Calculated properties

With HSE06@PBE, we obtain for rhombohedral NbTaK2O6 in #160 a theoretical smallest direct gap of 3.854 eV.
With DFT (PBE), we obtain for Li2H2NCl in Pm a theoretical smallest direct gap of 2.966 eV.
Calculations on CdMg3Se4 in Amm2 with HSE06@PBE yield a theoretical smallest direct gap of 2.787 eV.
Calculations on MgO in P42/mnm with WC yield a theoretical smallest direct gap of 3.190 eV. Measurements on MgO (rock-salt, Fm-3m) find a band gap of 7.8 eV (approximate).
Calculations on BN in P-6m2 with GW (G₀W₀@PBE) yield a theoretical smallest direct gap of 6.168 eV. In the lab, BN (hexagonal (h-BN), P63/mmc) shows a smallest direct gap of 6.45 eV (film, doped, 300 K, photocurrent excitation spectroscopy).
Calculations on K2AgGaCl6 in Fm-3m (-1% biaxial strain in the (111) plane) with DFT (PBE) yield a theoretical smallest direct gap of 0.733 eV.
Calculations on ZnTe with DFT (PBE) yield a theoretical smallest direct gap of 1.116 eV. Measurements on it find a band gap of 2.26 eV (bulk).
Calculations on monoclinic SrBaP4O12 in #10 ([100], [010] shear strain component = +0.75%) with HSE06@PBE yield a theoretical smallest direct gap of 7.116 eV.
Calculations on HfZrSe4 in P21/m (-1% uniaxial strain along [100]) with DFT (PBEsol) yield a theoretical smallest direct gap of 0.689 eV.
With HSE03, we obtain for tetragonal AgLaOS in #119 a theoretical smallest direct gap of 2.435 eV.
Calculations on trigonal AlIn2P3 in #156 (biaxial ε∥ = -1%, (11-20) plane) with HSE06@PBE yield a theoretical smallest direct gap of 1.825 eV.
Calculations on cubic Al4As3P in #215 with r2SCAN+D3(BJ) yield a theoretical smallest direct gap of 1.669 eV.